| compound | symmetry | case | measured | theory | remark | computed band gap [eV] |
|---|---|---|---|---|---|---|
| cubic perovskite barium titanate | - | biaxial ε_∥ = -4.5%, (001) plane | unstrained BaTiO3 (Pm-3m): band gap 3.41 eV (thermal gap from high-temperature equilibrium conductivity (above 600 C), conductivity minimum vs PO2) | GGA-PBEsol | - | 1.7 |
| cubic perovskite lead titanate | - | - | - | HSE | - | 2.8 |
| Ga4PAs3 | Pc | - | Ga4PAs3 (alloy, F-43m): band gap 1.72 eV (film, photoluminescence) | GGA-PBEsol | - | 0.7 |
| zinc-blende aluminum phosphide | - | biaxial ε_∥ = -2%, (001) plane | unstrained AlP (F-43m): band gap 2.45 eV (300 K) | GGA-PBEsol | - | 1.3 |
| orthorhombic ReMoO₆ | Imma | under 4.5 GPa pressure | - | HSE | - | 0.0 |
| C49-titanium disilicide | - | uniaxial strain ε = -2% along [010] | unstrained TiSi2 (C49, Cmcm): band gap 0 eV (metallic, no gap) | LDA | - | 0.0 |
| rhombohedral Ti₂NbTa₂C₅ | R3m | biaxial ε_∥ = -1%, (0001) plane | - | GGA-PBE | - | 0.0 |
| wurtzite MgTe | P63mc | +2% biaxial strain in the (11-20) plane | unstrained MgTe (β, wurtzite, P63mc): band gap 3.49 eV (direct) | GGA-PBE | - | 2.2 |
| trigonal lanthanum yttrium oxide | P3̄m1 | biaxial ε_∥ = -1.6%, (0001) plane | - | LDA | - | 3.9 |
| orthorhombic ordered W₀.₂₅Mo₀.₇₅Te₂ | Imm2 | biaxial ε_∥ = -1%, (010) plane | - | r²SCAN+rVV10 | - | 0.8 |
| trigonal Ba₂TiNbSe₆ | P3̄m1 | - | - | r²SCAN | - | 0.0 |
| In2Te3 | Imm2 | - | In2Te3 (α, F-43m): band gap 1.1 eV (298 K) | LDA (VWN) | - | 0.0 |
| monoclinic arsenic telluride | C2/m | - | band gap 1.0 eV (298 K) | PBE+D3(BJ) | - | 0.2 |
| InS | - | sheet, +4.5% uniaxial strain along a shortest lattice vector | - | LDA | - | 1.5 |
| In2AlSb3 | P3m1 | - | - | PBE+D3 | doubtful: so small a gap may close between the k-points | 0.0 |
| cubic indium fluoride | Pm3̄m | biaxial ε_∥ = -3%, (110) plane | unstrained InF3 (R-3c): band gap 8.2 eV | HSE06@PBE | - | 6.0 |
| tistarite (titanium(III) oxide) | - | +1.5% [0001] uniaxial strain, lateral dimensions fixed | unstrained Ti2O3 (corundum, R-3c): band gap 0.1 eV (earlier experiment) | GGA-PBE | - | 0.0 |
| rhombohedral In₂Al₅As₅Sb₂ | R3m | biaxial ε_∥ = +2%, (0001) plane | - | GGA-PBE | - | 0.2 |
| alpha-cesium lead bromide | - | - | - | GW (G₀W₀@LDA) | - | 2.6 |
| orthorhombic Ni₂GeTi | Pmmn | - | - | r²SCAN | - | 0.0 |
| trigonal ordered In₀.₅Ga₀.₅P | P3m1 | biaxial ε_∥ = -0.8%, (0001) plane | In0.5Ga0.5P (phase not stated): band gap 1.83 eV (p-type layer in tandem cell) | HSE06@PBE | - | 1.2 |
| tetragonal GaTiTaO₆ | P4₂nm | under 2.5 GPa pressure | - | GGA-PBE | - | 1.8 |
| BaBiO2Cl | Cmcm | +2% biaxial strain in the (001) plane, other dimensions held | unstrained BaBiO2Cl (Cmcm): band gap 3.71 eV (powder, UV-vis diffuse reflectance) | HSEsol | - | 4.4 |
| vacancy-ordered double perovskite rubidium hexabromostannate | - | biaxial ε_∥ = +1%, (110) plane | - | GW (G₀W₀@PBE) | - | 3.3 |